[SevenNet-0 (machine-learned potential)] InAl2B3N6 in Cm, neutral B interstitial, 36-atom cell, from the pure elements: defect formation enthalpy ΔHf = -0.39 eV
[TM] Cs4Au2AsBi in Amm2, neutral Li interstitial, 32-atom cell, from the pure elements (remark: doubtful: it includes the strain energy of another functional's geometry): defect formation enthalpy ΔHf = 0.83 eV
[N12] RhSbSe₄ in C2/m (remark: doubtful: it includes the strain energy of another functional's geometry): E_f = -0.33 eV atom⁻¹
[PET-OMAD-S (machine-learned potential)] Au₂Sb in P6₃/mmc, Ga_Sb, 1 in every 8 substituted: energy of substitution = -0.19 eV
[r2SCAN meta-GGA] LaCuO3 in R-3c, Ge substituting for Cu, 1 in 8: lattice parameter along the a axis = 5.496 Å, unit-cell parameter c = 13.22 Å, mean distance between the dopant and its 6 nearest neighbours = 1.889 Å, atomic volume change ΔΩ/Ω0 = 0.600 %
[rev-vdW-DF2] BiScTe₃ in R3m, 2D form, 2-layer (remark: doubtful): EA = 5.22 eV
[rev-vdW-DF2] HfSeH₂ in R-3m, 2D form, layer number N = 1 (remark: doubtful: it includes the strain energy of another functional's geometry): E_f = -0.76 eV atom⁻¹
[DFT (PBEsol)] UPdGa(10-10) surface in P-62m, slab thickness = 17.6 Å: mean density of states in a window of roughly ±0.2 eV centred on EF = 1.935 states/eV per atom, spin polarisation in the vicinity of the Fermi level = 69.64 %, maximum site-projected spin moment = 2.308 Bohr magnetons
[r2SCAN meta-GGA] TiNbMo₂Al₁₂ in I4/mmm, Nb_Al[0] (next to 8 Al and 4 Mo), supercell of 32 atoms: mean density of states in a window of roughly ±0.4 eV centred on EF = 0.346 states/eV per atom
[r2SCAN meta-GGA] ZrTiMoCu in F-43m, Hf_Ti, 1 in every 8 substituted: mean density of states in a window of roughly ±0.4 eV centred on EF = 0.731 states/eV per atom
[SCAN0] NaZnSeH in R-3m, Cd_Zn, 1 in every 8 substituted: calculated largest eigenvalue gap in the neighborhood of the Fermi level = 4.222 eV, calculated E_gap (HOMO-LUMO) = 4.222 eV
[vdW-DF3-opt2] AgZn₄(001) surface in C2/m, slab thickness = 16.5 Å (remark: doubtful: it includes the strain energy of another functional's geometry): γ_surf = 0.92 J/m2
[HSE06 hybrid DFT] Al₆P₅As in C222: E_f = -0.72 eV atom⁻¹
[r2SCAN meta-GGA] MoVSe₄ in Pm: mean density of states in a window of roughly ±0.2 eV centred on EF = 0.569 states/eV per atom
[v2-sregTM] Nb2TiMoC4 in I-4m2: mean density of states in a window of roughly ±0.4 eV centred on EF = 0.421 states/eV per atom
[PET-MAD-S 1.6 (machine-learned potential)] francium astatide (FrAt) in Pm-3m: E_f = -1.60 eV atom⁻¹
[r2SCAN meta-GGA] MgAgSe₂O₆ in C2/m, Sb_Se, 1 in every 6 substituted (remark: doubtful: the average over energy may be far from the value at the Fermi level itself, and can even change the other way): mean density of states in a window of roughly ±0.4 eV centred on EF = 0.289 states/eV per atom
[r2SCAN meta-GGA] Pt5GaAs in P4/mmm, Ge substituting for As, 1 in 4: energy of substitution = -0.51 eV
[HSEsol+SOC] LaNbO4 in P2/c: calculated VBM–CBM gap = 4.95 eV [measured: LaNbO4 (monoclinic fergusonite, C2/c): band gap 4.35 eV (powder, UV-vis diffuse reflectance)]
[DFT (PBEsol)] Sr2MgPd4Si3 in P-4m2, neutral Si interstitial, 40-atom cell, from the pure elements: defect formation enthalpy ΔHf = 1.19 eV
[HSE06+SOC] SiBiTe3, sheet: ionisation energy = 5.64 eV
[DFT-LDA] CrNi4 in I4/m, (001) surface, 6.9 Å film: work function = 5.02 eV
[HSEsol] Ca4Cu3Zn in Pmm2: mean density of states in a window of roughly ±0.4 eV centred on EF = 0.491 states/eV per atom
[r2SCAN meta-GGA] Hf2MnCo3 in R-3m, Cu substituting for Co, 1 in 12: mean density of states in a window of roughly ±0.4 eV centred on EF = 0.765 states/eV per atom, spin polarisation in the vicinity of the Fermi level = -31.05 %, net magnetic moment of the simulation cell (spin only) = 19.96 Bohr magnetons, maximum site-projected spin moment = 2.896 Bohr magnetons